{"formula": "TaNb2VO10", "sg": "Pm, No. 6", "case": "at 4 GPa", "xc": "PBEsol", "volume per atom [Å^3/atom]": 13.1}
{"formula": "Pb3Ge3WO12", "sg": "R3, No. 146", "xc": "CHGNet 0.3.0 (machine-learned potential)", "volume per atom [Å^3/atom]": 18.1}
{"formula": "K2CuNbO4", "sg": "P-6m2", "xc": "PBEsol", "volume per atom [Å^3/atom]": 15.3}
{"formula": "ScCu2GaO4", "sg": "P-3m1, No. 164", "case": "at 3 GPa", "xc": "r2SCAN", "volume per atom [Å^3/atom]": 11.6}
{"formula": "BiScAl2O6", "sg": "I-42m, No. 121", "xc": "MACE-MPA-0 (machine-learned potential)", "volume per atom [Å^3/atom]": 10.4}
{"formula": "Pb2ZrHfO6", "sg": "I4mm, No. 107", "xc": "MACE-MPA-0 (machine-learned potential)", "volume per atom [Å^3/atom]": 14.9}
{"formula": "SiO2", "sg": "P6_322, No. 182", "case": "-1.2% biaxial strain in the (10-10) plane", "xc": "non-SCC DFTB (tight binding)", "volume per atom [Å^3/atom]": 14.5, "measured": "unstrained SiO2 (P3221): volume 12.58 Å³/atom (298 K, diffraction)"}
{"formula": "hexagonal Li3P", "sg": "P63/mmc", "xc": "PBE+D3", "volume per atom [Å^3/atom]": 13.9, "measured": "volume 14.63 Å³/atom (167 K, diffraction)"}
{"formula": "Y2O3", "sg": "R-3c", "xc": "PBEsol", "volume per atom [Å^3/atom]": 14.3, "measured": "Y2O3 (Ia-3): volume 15.07 Å³/atom (298 K, diffraction)"}
{"formula": "GeSiN2O", "sg": "Cm, No. 8", "case": "-3% uniaxial strain along [010]", "xc": "PBE", "volume per atom [Å^3/atom]": 13.0}
{"formula": "VZnAl4", "sg": "P6_322, No. 182", "xc": "PBE", "volume per atom [Å^3/atom]": 15.5}
{"formula": "Sc2InGaSe6", "sg": "P-3m1, No. 164", "xc": "optB88-vdW", "volume per atom [Å^3/atom]": 26.7}
{"formula": "MoSSe", "sg": "P-3m1", "xc": "r2SCAN+rVV10", "volume per atom [Å^3/atom]": 19.4}
{"formula": "Sc2GeHfO6", "sg": "R-3", "case": "at 3 GPa", "xc": "PET-OMAD-S+D3(BJ) (machine-learned potential)", "volume per atom [Å^3/atom]": 12.5}
{"formula": "Ge2Ga2Te5", "sg": "P-3m1, No. 164", "xc": "LDA", "volume per atom [Å^3/atom]": 25.8}
{"formula": "fcc Pt", "xc": "r2SCAN", "volume per atom [Å^3/atom]": 15.4, "measured": "volume 15.08 Å³/atom (diffraction)"}
{"formula": "TaNi3", "sg": "Pmmn, No. 59", "case": "-3.6% uniaxial strain along [010]", "xc": "PBE", "volume per atom [Å^3/atom]": 12.2, "measured": "unstrained TaNi3 (Pmmn): volume 12.34 Å³/atom (diffraction)"}
{"formula": "Ag6GaAlF12", "sg": "R-3m, No. 166", "xc": "PET-MAD-S 1.6 (machine-learned potential)", "volume per atom [Å^3/atom]": 13.9}
{"formula": "fcc Ni", "xc": "PBEsol", "volume per atom [Å^3/atom]": 10.4, "measured": "volume 10.94 Å³/atom (diffraction)"}
{"formula": "ZnSnCSe", "sg": "I2_12_12_1, No. 24", "xc": "PBE+D3", "volume per atom [Å^3/atom]": 19.7}
{"formula": "TaWCrC", "sg": "P-3m1, No. 164", "case": "-2.4% uniaxial strain along [0001]", "xc": "PET-MAD-S 1.6 (machine-learned potential)", "volume per atom [Å^3/atom]": 13.0}
{"formula": "half-Heusler NbCoSb", "sg": "F-43m", "case": "+1.6% biaxial strain in the (001) plane", "xc": "r2SCAN", "volume per atom [Å^3/atom]": 17.8}
{"formula": "monoclinic Li2ZrO3", "sg": "C2/c, No. 15", "xc": "rigid-ion Morse (force field)", "volume per atom [Å^3/atom]": 10.1}
{"formula": "rutile GeO2", "sg": "P42/mnm", "xc": "PBE", "volume per atom [Å^3/atom]": 9.8, "measured": "volume 9.26 Å³/atom (diffraction)"}
{"formula": "YInN2", "sg": "C2/m, No. 12", "case": "R-3m order", "xc": "PET-OMat-S (machine-learned potential)", "volume per atom [Å^3/atom]": 13.8}
{"formula": "alpha-Si3N4", "sg": "P31c, No. 159", "xc": "PBE", "volume per atom [Å^3/atom]": 10.7, "measured": "volume 10.49 Å³/atom (diffraction)"}
{"formula": "HfO2", "sg": "C2/m, No. 12", "xc": "PBEsol", "volume per atom [Å^3/atom]": 14.2, "measured": "HfO2 (P21/c): volume 11.53 Å³/atom (diffraction)"}
{"formula": "D03 Fe3Ga", "sg": "Fm-3m", "xc": "PBEsol", "volume per atom [Å^3/atom]": 11.4, "measured": "Fe3Ga (Pm-3m): volume 12.45 Å³/atom (diffraction)"}
{"formula": "SnGe3SSe3", "sg": "Pm", "case": "at 1 GPa", "xc": "LDA", "volume per atom [Å^3/atom]": 22.0}
{"formula": "thiospinel Co3S4", "case": "+0.75% uniaxial strain along [001]", "xc": "MACE-MPA-0 (machine-learned potential)", "volume per atom [Å^3/atom]": 14.3, "measured": "unstrained Co3S4 (Fd-3m): volume 14.84 Å³/atom (diffraction)"}
{"formula": "La2YAlO6", "sg": "P4/mmm, No. 123", "xc": "PBEsol", "volume per atom [Å^3/atom]": 13.2}
{"formula": "Ag2Cu2Al", "sg": "R3m, No. 160", "case": "+3.6% uniaxial strain along [0001]", "xc": "BLYP", "volume per atom [Å^3/atom]": 16.3}